Calculated properties

Hf2RuNi (space group P4/mmm), +1% biaxial strain in the (001) plane by r2SCAN meta-GGA => average DOS within approximately ±0.2 eV of the Fermi level 0.655 states/eV per atom
Sr2HfZrO6 (space group Pmna) by DFT (PBEsol) => ΔE$_f$ -3.46 eV/atom
Ba2LiOsO6 (space group Fm-3m) by HSE06 hybrid DFT => largest local spin magnetic moment μ$_{spin}$ 0.002 μ_B
Mo3ReS8 (space group P-6m2) by optB88-vdW => average DOS within approximately ±0.4 eV of the Fermi level 0.278 states/eV per atom
15R-zinc sulphide, relaxed from R3m polymorph 2 by PW91 => theoretical band gap E$_g$ 1.99 eV [expt.: ZnS (sphalerite, F-43m): band gap 3.54 eV (298 K)]
tetragonal ordered Hf$_{0.5}$Zr$_{0.5}$O$_2$ (space group I4$_1$/a), +1.2% strain applied along the [001] axis by DFT (PBEsol) => conduction-band effective mass 0.84 mₑ
InAlO3 (space group R3c) by SevenNet-0+D3(BJ) (machine-learned potential) => average volume per atom 10.3 A^3/atom
ZrSSe, sheet, in the SnSSe lattice by HSE06@PBE (remark: doubtful) => ionization potential (IP) 6.46 eV
monoclinic Pt$_2$CoRuSi$_4$ (space group Pm) by DFT (PBE) => ΔE$_f$ -0.63 eV/atom
rutile rhodium dioxide, [110] axis strained by +2.25%, remaining dimensions unchanged by r2SCAN meta-GGA => theoretical band gap E$_g$ 0.00 eV
rhombohedral ScIn$_3$O$_6$ (space group R32), ordered R32 structure with 50% unlike-atom pairs by SevenNet-l3i5+D3(BJ) (machine-learned potential) => ΔE$_f$ -2.12 eV/atom
tetragonal PbTi$_2$SnO$_6$ (space group P4/mmm) by DFT (PBE) => theoretical minimum direct band gap 1.329 eV
trigonal ordered Cd$_{0.5}$Zn$_{0.5}$S$_{0.5}$Se$_{0.5}$ (space group P3m1), at 4 gigapascals by HSE06@PBE => theoretical band gap E$_g$ 1.65 eV [expt.: Cd0.5Zn0.5S0.5Se0.5 (wurtzite, P63mc): band gap 2.43 eV (film, 300 K, optical transmission)]
rock-salt YBi (space group Fm-3m) by DFT (PBEsol) => average volume per atom 30.3 A^3/atom
tetragonal ordered Sr$_{0.5}$Ca$_{0.5}$HfO$_3$ (space group P4/mmm) by HSE06@PBE => theoretical minimum direct band gap 5.895 eV
rhombohedral MgIn$_2$As$_2$ (space group R$\bar{3}$m) by DFT (PBE) => lowest Γ-point phonon frequency excluding acoustic modes (imaginary reported as negative) 52.30 cm⁻¹